| compound | space group | method | volume per atom [A^3/atom] | measured |
|---|---|---|---|---|
| YbTe | Fm-3m | rVV10 | 31 | volume 32.25 Å³/atom (diffraction) |
| olivine ZnTm$_2$S$_4$ | - | DFT-LDA | 22 | volume 23.21 Å³/atom (diffraction) |
| CdI2-type VCl$_2$ | P-3m1 | r²SCAN+rVV10 | 21 | - |
| AgIO$_3$ | Pca2$_1$ | DFT-LDA | 14 | volume 15.94 Å³/atom (diffraction) |
| perovskite MnRbF$_3$ | - | r²SCAN0 | 15 | - |
| CdCs$_2$Ge$_3$S$_8$ | P2$_1$2$_1$2$_1$ | BEEF-vdW | 32 | volume 28.32 Å³/atom (293 K, diffraction) |
| B2 ScAg | Pm-3m | vdW-DF-cx | 19 | volume 19.86 Å³/atom (diffraction) |
| KYbSiS4 | P21 | r²SCANh | 24 | volume 24.10 Å³/atom (298 K, diffraction) |
| fluorite-type LuH$_2$ | Fm-3m | HSE | 11 | volume 10.62 Å³/atom (diffraction) |
| AgHf | P4/nmm | PBE+D3 | 19 | - |
| SbSeI | Pnma | HSE06+D3 | 29 | volume 31.15 Å³/atom (diffraction) |
| Tl$_2$O$_3$ | Ia-3 | r²SCAN+rVV10 | 15 | volume 14.61 Å³/atom (diffraction) |
| RbSb | P2$_1$2$_1$2$_1$ | r²SCANh | 43 | volume 42.17 Å³/atom (diffraction) |
| InLa$_4$SbS$_9$ | P4$_1$2$_1$2 | HSEsol | 24 | volume 24.90 Å³/atom (293 K, diffraction) |
| Mg$_{10}$Si$_3$O$_{18}$H$_4$ | Pnn2 | revPBE | 9 | volume 8.94 Å³/atom (diffraction) |
| Sn$_4$Ni$_3$ | C2/m | r²SCAN+D4 | 18 | volume 17.86 Å³/atom (diffraction) |
| PtGd | Pnma | PBE0 | 23 | volume 22.25 Å³/atom (diffraction) |
| TaCaO$_2$N | Pmc2$_1$ | GGA-PBEsol | 12 | - |
| C15 Co$_2$Ta | Fd-3m | r²SCAN | 13 | volume 12.59 Å³/atom (diffraction) |
| In$_4$P$_6$S$_{18}$ | P2$_1$/c | optB86b-vdW | 22 | volume 22.39 Å³/atom (diffraction) |
| calomel (HgCl) | - | vdW-DF3-opt2 | 27 | volume 27.35 Å³/atom (diffraction) |
| B2 OsTi | - | r²SCAN | 15 | volume 14.47 Å³/atom (diffraction) |
| rock salt LiBr | Fm-3m | DFT-LDA | 19 | volume 20.81 Å³/atom (diffraction) |
| Re3B | Cmcm | vdW-DF2 | 13 | volume 12.21 Å³/atom (diffraction) |
| Al$_2$Li$_3$ | R-3m | GGA-PBEsol | 16 | - |
| cubic Laves phase Co$_2$Sc | - | GGA-PBE | 14 | volume 13.63 Å³/atom (diffraction) |
| CuSe$_3$Br | Pmna | optB86b-vdW | 25 | volume 24.80 Å³/atom (diffraction) |
| ZnDyCsTe$_3$ | Cmcm | GGA-PBE | 38 | volume 35.46 Å³/atom (153 K, diffraction) |
| Ta | Im-3m | GGA-PBE | 18 | volume 18.01 Å³/atom (diffraction) |
| NiLuSi$_3$ | Cmmm | vdW-DF3-opt2 | 16 | - |
| V$_4$AlS$_8$ | F-43m | SCAN | 17 | - |
| SmK$_3$As$_2$S$_8$ | C2/c | revPBE+D3 | 26 | volume 27.49 Å³/atom (220 K, diffraction) |